Simulation summary

* orthorhombic BaCu$_2$Se$_2$: DD-r2SCANH with spin-orbit coupling calculated electronic band gap 1.70 eV [experiment: band gap 1.63 eV (diffuse reflectance)]
* Ba$_2$In$_2$O$_5$ in Ima2, orthorhombic, start: r²SCAN: GW (G0W0@r2SCAN) calculated electronic band gap 2.57 eV [experiment: optical gap 2.94 eV (at an unstated temperature, by diffuse reflectance spectroscopy, on a polycrystal)]